DFT results

## C3H15Cl3MnNO3P (space group No. 4)
r2SCAN+rVV10 results
valence-band effective DOS at 300 K: 6.1e+20 cm⁻³
ΔE to next VB (same spin): 0.00 eV
magnitude of the VBM offset between spin channels: 1.91 eV

## Sr4InGa2 (space group No. 166)
r2SCAN meta-GGA results
plasma energy: 1.81 eV
rms electron group velocity at EF: 3.11 ×10⁵ m/s
ρλ: 53.0 ×10⁻¹⁶ Ω m²
smallest principal plasma frequency: 1.80 eV
largest intraband plasma frequency: 1.82 eV
ρλ product along the best axis: 52.6 ×10⁻¹⁶ Ω m²

## ZrPtZn5 (space group No. 123)
r2SCAN meta-GGA results
DOS at the Fermi level: 0.30 per eV per atom

## Y8Cu7MgO20 (space group No. 1)
r2SCAN meta-GGA results
DOS effective mass md* of the conduction band: 6.9 m0
effective density of states at the conduction band edge at 300 K: 4.6e+20 cm⁻³
splitting between the lowest CB and the next like-spin CB: 0.30 eV
energy separation to the opposite-spin conduction band minimum: 0.32 eV
mh*: 13 m0
hole DOS mass mdh: 7.2 m0

## Yb2CuGe4O12 (space group P-1)
r2SCAN+U results
energy above hull (E_hull): 41 meV/atom
density: 6.01 g/cc
formation energy E_f calculated with spin–orbit coupling (SOC): -2.265 eV atom⁻¹

## KNaCdTe2 (space group No. 119)
r2SCAN+rVV10 results
splitting of the top two valence bands: 0.24 eV

## C16H16ClNO3 (space group No. 4)
r2SCAN+rVV10 results
energy above hull (E_hull): 280 meV/atom
cohesion energy: 4.89 eV atom⁻¹
density: 1.45 g/cc

## Mg2FeRh4Ge (space group P4/mmm)
r2SCAN meta-GGA results
C11: 306 GPa
C12: 109 GPa
C13: 121 GPa
C33: 295 GPa
C44: 95.8 GPa
C66: 84.8 GPa

## CsInI4 (space group No. 14)
r2SCAN+rVV10 results
V/N: 46 Å^3/atom
experiment: volume 47.41 Å³/atom (diffraction)

## PbPdTeO6 (space group P-31c)
r2SCAN meta-GGA results
minimum Te–O interatomic distance: 1.94 Å
minimum Pd–O interatomic distance: 2.00 Å
minimum Pb–O interatomic distance: 2.53 Å

## Y2RhGe (space group No. 11)
r2SCAN meta-GGA results
DOS at the Fermi level: 0.63 per eV per atom

## K2CoBr6 (space group No. 166)
r2SCAN+U+rVV10 results
interband part of Im ε(ω) at a photon energy of 0.5 eV: 12
interband part of Im ε(ω) at a photon energy of 0.75 eV: 16
interband part of Im ε(ω) at a photon energy of 1 eV: 9.6
interband part of Im ε(ω) at a photon energy of 1.25 eV: 2.8
interband part of Im ε(ω) at a photon energy of 1.5 eV: 1.1
interband part of Im ε(ω) at a photon energy of 2 eV: 0.64